Computed values

At the HSE06 hybrid DFT level, half-Heusler FeTiTe shows a calculated E_g of 2.03 eV.
At the r2SCAN meta-GGA level, the (0001) surface of InNbS2 (P-6m2) shows an E_vac − E_F of 3.71 eV.
According to r2SCAN meta-GGA, BaTb2Te4 (#62) has a compression modulus of 42 GPa.
According to r2SCAN meta-GGA, Pr2ZnBi4 (#115) has a formation enthalpy of -0.69 eV per atom.
At the r2SCAN+U level, BaCo2Si2O7 (C2/c) shows a compression modulus of 66 GPa.
At the r2SCAN meta-GGA level, Co3GaGe2 (#191) shows a blueshift of the highest-frequency Raman-active mode under 1% linear compression of 7.89 cm^-1.
At the BSE on r2SCAN level, Si2ON2 (Cmc21) shows a linear dichroism in N K-edge XAS of 2.91 Mb and a Bethe-Salpeter exciton binding energy E_b of the first N 1s absorption peak of 0.0 eV.
According to r2SCAN+rVV10, the (310) surface of As2S5 (Fdd2) has a surface formation energy of 0.20 J/m2.
At the r2SCAN, of the electrons alone, at long wavelengths level, Na2Ge(OH)6 (#147) shows a refractive index n of 1.559 and an optical birefringence of 0.066.
According to Meep, on r2SCAN, full-Heusler Co2FeSn has an extinction ratio of the wire grid at 193 nm of 27.1 dB and a WGP transmission T (λ = 193 nm) of 28 %.
At the r2SCAN meta-GGA level, CdBe2Se3 (#9) shows a lattice contribution to the thermal conductivity at 300 K, maximized over direction (Boltzmann equation, r2SCAN functional) of 8.71 W/m-K.
At the r2SCAN with the coupling to phonons level, Ti6ON (#163) shows a Sommerfeld coefficient γ (r2SCAN, SOC-corrected where applicable) of 11.27 mJ/(mol K²).
At the r2SCAN meta-GGA level, kagome FeSn shows a max. atomic moment of 2.60 Bohr magnetons, a net magnetization of 0.76 T, an unsigned degree of spin polarisation at E_F of 7 % and an energy advantage of parallel spin alignment over the best alternative arrangement of 12 meV per magnetic atom. In the lab, it shows an ordered moment of 1.85 μB (hexagonal kagome (CoSn type), for Fe, 100 K).
According to r2SCAN+rVV10, Ga5As3S3 (#25) has a calculated E_g of 1.31 eV.
According to HSE06 hybrid DFT, silinaite (NaLiSi2O5·2H2O) has a calculated direct gap E_g^dir of 6.89 eV.
According to r2SCAN meta-GGA, Sc4SiS2 (#63) has a ρ_calc of 3.35 g cm⁻³, an energy above the lowest-energy combination of other phases of 35 meV per atom, an energy of cohesion of 5.30 eV per atom and a DOS at the Fermi level of 0.66 per eV per atom.
According to r2SCAN with the coupling to phonons, Y8InS4 (#87) has a Sommerfeld coefficient γ (r2SCAN, SOC-corrected where applicable) of 14.30 mJ/(mol K²).
At the phonons alone in r2SCAN, at 300 K level, Nb4NiGe (#97) (spin-orbit: if heavy) shows a resistivity due to electron-phonon scattering at 300 K of 91.27 micro-ohm cm and a conduction-electron mean free path at 300 K calculated with r2SCAN plus any correction for spin-orbit interaction of 2.2 nm.
At the r2SCAN+rVV10 level, the NbNi2Te3(10-1) surface (#11) (no spin) shows an E_vac − E_F of 4.75 eV.
At the r2SCAN meta-GGA level, Zn8Te7Se (#216) shows a calculated Kane parameter E_p for the transition across the lowest direct bandgap of 5.11 eV.
According to r2SCAN meta-GGA, Ni2PdSe2 (#139) has a shear modulus of 41 GPa and a Young's modulus of 110 GPa.
According to r2SCAN meta-GGA, Mg2B (#225) has a net spin moment of 0.00 μ_B/atom.
At the r2SCAN+rVV10 level, Bi2GeTe4 (#160) shows a ρ_calc of 7.28 g cm⁻³, an energy above the lowest-energy combination of other phases of 33 meV per atom and an energy of cohesion of 2.92 eV per atom. When Bi2GeTe4 (trigonal, R-3m) is measured, the density is 7.512 g/cm³ (calculated from X-ray cell).
At the r2SCAN meta-GGA level, the Tm3MgIr4(01-15) surface (#166) shows a surface formation energy of 1.94 J/m2.